Experimentally, unstrained AgTlSe2 (P-31m) has a volume of 28.01 Å³/atom (diffraction). chalcopyrite AgTlSe2 (ε_biax = -2.25% in the (100) plane) was studied in HSE06, where its V/N equals 28.9 Å^3/atom.
Within PBEsol, RbAlPH (P63mc) is found to have a static k value of 8.6.
Within r2SCAN+D3(BJ), InSbSe3 (P21/m) is found to have a highest phonon frequency at q = 0 for the cell used in the calculation of 220.8 cm⁻¹.
ordered ZnS0.5Te0.5 (P-4m2) (under uniaxial strain of +0.8% in the [001] direction) was studied in LDA, where its strain energy equals 0.231 meV per atom and its longitudinal stress in uniaxial tension (+) or compression (−) equals 0.417 GPa.
Within r2SCAN, HfMoGa (Imma) is found to have a formation energy from the elements of -0.36 eV per atom.
Pd5Ge (R32) (on the lattice of Pd5Sn) was studied in HSE06, where its computed band gap Eg equals 0.00 eV.
Within r2SCAN+rVV10, In2PbCl6 (R3) (remark: doubtful: it includes the strain energy of another functional's geometry) is found to have a formation energy from the elements of -1.32 eV per atom.
Within HSE06, CaBi (P63/mmc) (under biaxial strain of +1.6% in the (0001) plane, other dimensions fixed) (remark: doubtful: the k-points may have missed a band edge, or a crossing of bands) is found to have a computed Eg^dir of 0.511 eV.
Cu2MgSiO4 (C2/m) was studied in PBE0, where its V/N equals 10.2 Å^3/atom.
TiPtAl (P63/mmc) (under uniaxial strain of +2.4% in the [11-20] direction) was studied in HSE06, where its computed band gap Eg equals 0.00 eV.
Within PET-MAD-S 1.6 (machine-learned potential), Cd4SSeTe2 (I-42m) is found to have a bulk modulus K of 44 GPa.
Within AM05, MgRhZn (Pm) (remark: doubtful: it includes the strain energy of another functional's geometry) is found to have a formation energy from the elements of -0.35 eV per atom.
Cs2Sn2PSb (P3m1) was studied in LDA, where its orientationally averaged effective hole mass (harmonic average) equals 0.295 m₀.
A15 V3Ge (Pm-3n) (-1% uniaxial strain along [001]) was studied in WC, where its mean density of states in a window of roughly ±0.2 eV centred on EF equals 1.511 states/eV per atom.
ScCoNi2B2 (Cccm) was studied in r2SCAN, where its formation energy from the elements equals -0.52 eV per atom.
Within LDA, layered LiMoO2 (R-3m) is found to have a computed band gap Eg of 0.00 eV.